DFT results

According to DFT (PBEsol), Al2PAs in R-3m has a lattice parameter a of 3.607 angstrom, a c of 18.13 angstrom, a density of 3.897 g/cm³ and a mean nearest-neighbour distance of 2.548 angstrom. At the rev-vdW-DF2 level, orthorhombic GeS in Pnma (+2.4% biaxial strain in the (100) plane) shows a lattice parameter a of 10.48 angstrom, a b of 3.776 angstrom, a c of 4.382 angstrom, a density of 4.010 g/cm³, a mean nearest-neighbour distance of 2.454 angstrom and a smallest first-neighbour distance of sulfur of 2.454 angstrom. When GeS (Pnma) is measured, a = 10.481, b = 3.646, c = 4.299 Å (diffraction, on the paper's own axes). When unstrained GeS (orthorhombic, B16 type, Pnma) is measured, the density is 4.2 g/cm³. According to DFT (PBEsol), phenacite-type Ge3N4 (P63/m starting geometry) has a lattice parameter a of 8.051 angstrom, a c of 3.082 angstrom, a density of 5.259 g/cm³, a mean nearest-neighbour distance of 1.836 angstrom and a closest interatomic contact involving germanium of 1.834 angstrom. Measurements on it find a = 8.028, c = 3.077 Å (β). Measurements on Ge3N4 (phase not stated) find a density of 5.25 g/cm³ (300 K). According to r2SCAN+rVV10, PbSiCTe in R3m (at 3 GPa) has a lattice parameter a of 3.736 angstrom, a c of 24.06 angstrom, a density of 6.422 g/cm³, a mean nearest-neighbour distance of 2.111 angstrom, a smallest first-neighbour distance of lead of 2.390 angstrom and a longest Pb–X distance (X = first-shell neighbor) of 2.390 angstrom. At the DFT-LDA level, ordered Mg0.75Zn0.25O in P3m1 shows a lattice parameter a of 3.213 angstrom, a c of 10.30 angstrom, a density of 3.647 g/cm³ and a mean nearest-neighbour distance of 1.953 angstrom. According to r2SCAN meta-GGA, the titanium vanadium niobium silicide TiV2NbSi8 in Pmm2 (-1% biaxial strain parallel to (001)) has a lattice parameter a of 3.428 angstrom, a b of 3.520 angstrom, a c of 13.50 angstrom, a density of 4.764 g/cm³, a mean nearest-neighbour distance of 2.458 angstrom and a smallest first-neighbour distance of silicon of 2.370 angstrom. At the DFT (PBEsol) level, cubic Na3SbSe4 shows a lattice parameter a of 7.407 angstrom, a density of 4.141 g/cm³, a mean nearest-neighbour distance of 2.705 angstrom, a smallest first-neighbour distance of antimony of 2.501 angstrom and a longest Sb–X distance (X = first-shell neighbor) of 2.501 angstrom. In experiments on Na3SbSe4 (I-43m), a = 7.48 Å (powder XRD). According to r2SCAN meta-GGA, the palladium nickel silicide PdNi3Si4 in Pm has a lattice parameter a of 5.259 angstrom, a b of 3.345 angstrom, a c of 5.756 angstrom, a density of 6.475 g/cm³, a mean nearest-neighbour distance of 2.300 angstrom and a ∠(a, c) of the conventional cell of 90.28 degrees.